GaInNAs, (11-20)-cut slab, around 7 Å in thickness, indices relative to the ordered structure's axes, outermost As exchanged for Sb / DFT (r2SCAN) / electron affinity χ 4.3 eV
ordered Sn0.5Si0.5O2 (#30) / PBE+D3 / direction-averaged hole mass mh (harmonic mean) 1.904 m_e
GaInO3 (R3c) / revPBE / electron band mass 0.16 m_e
PbZr2SiO8 (#119) / MACE-MPA-0+D3(BJ) (machine-learned potential) / heat of formation -2.7 eV/atom
ordered CrAs0.5Sb0.5 (#31) / DFT (LDA) / magnetic moment 1.2 Bohr magnetons per atom
SnGe3Si2N8 (Pm), In substituting for Si (site 1 of 2), 1 in 4 / PET-OMat-S (machine-learned potential) / ΔE_sub 3.8 eV
BiSb3Te6 (#8), neutral Va_Te center (site 6 of 6), relative to the pure elements, supercell of 30 atoms / PBEsol+D3(BJ) (remark: doubtful: it includes the strain energy of another functional's geometry) / ΔEf 2.2 eV
ordered W0.5Mo0.5SSe (#8) / DFT (LDA) / calculated min. direct gap 1.314 eV [lab value: W0.5Mo0.5SSe (alloy, P63/mmc): optical gap = 1.74 eV (nanostructure, UV-Vis absorbance)]
LiGaSe2 (Pna21), I substituting for Se (site 1 of 2), 1 in 16 / DFT (PBEsol) / ΔE_sub 1.3 eV
Ba3GeO5 (#140) / SevenNet-0 (machine-learned potential) / heat of formation -2.5 eV/atom
ordered In0.5Ga0.5Se0.75Te0.25 (#6) / PBE+D3(BJ) / wavenumber of the lowest-lying optical phonon at the Brillouin zone centre (negative if imaginary) 42.05 cm-1
ordered Cd0.6Zn0.4O (#166), neutral Va_O center (site 2 of 3), relative to the pure elements, supercell of 30 atoms / MACE-MPA-0 (machine-learned potential) / ΔEf 3.6 eV
GaAlAsSb (Pmm2), neutral As-on-Ga antisite, 32-atom cell / HSE06@PBE / calculated largest gap near EF 0.557 eV / calculated ε(lowest unoccupied) − ε(highest occupied) 0.557 eV
ordered GaTe0.25Se0.25S0.5 (#156) / optB88-vdW / heat of formation -0.6 eV/atom
Ga2SeS (P63mc), sheet, 1 layer / PBE+D3(BJ) (remark: doubtful) / ionization potential (IP) 5.9 eV
ordered SnS1.75Se0.25 (#6), N_S center (site 7 of 7), 1 of 14 replaced / PBE+D3(BJ) / lattice parameter a 6.360 Å / cell length b 3.666 Å / cell length c 11.66 Å / mean distance between the dopant and its 3 nearest neighbours 2.224 Å / relative change in volume per atom -1.512 %
InCl, isolated sheet / vdW-DF-cx / electron affinity χ 2.5 eV
In2CS (R3m), (11-20) surface, 5.8 Å film / PBE0 / electron affinity χ 3.8 eV
InGa5N6 (#156), neutral Va_N center (site 2 of 6), supercell of 48 atoms / DFT (r2SCAN) (remark: doubtful) / net spin magnetization integrated over the cell 0.375 Bohr magnetons / largest atomic spin magnetic moment 0.020 Bohr magnetons
Ga2NAs (R3m), (11-20) surface, 3.6 Å film / DFT (PBEsol) / electron affinity χ 3.5 eV
(11-20)-oriented ordered Mg0.5Zn0.5O surface (#156), thickness t = 8.2 Å / PET-MAD-S 1.6 (machine-learned potential) / surface formation energy 1.4 J/m²
(11-20)-oriented Cd3SeTe2 surface (#156), thickness t = 6.9 Å / DFT (PBE) / electron affinity χ 4.0 eV
NdLaH6 (#166), Lu_Nd center, 1 of 4 replaced / DFT (LDA) / N(E) within ~0.4 eV of EF 0.623 states/eV per atom / spin polarisation in the vicinity of the Fermi level 96.50 % / net spin magnetization integrated over the cell 9.533 Bohr magnetons / largest atomic spin magnetic moment 2.971 Bohr magnetons
(101)-oriented rutile GeO2 surface (#136), thickness t = 12.1 Å / DFT (PBEsol) / surface formation energy 1.6 J/m²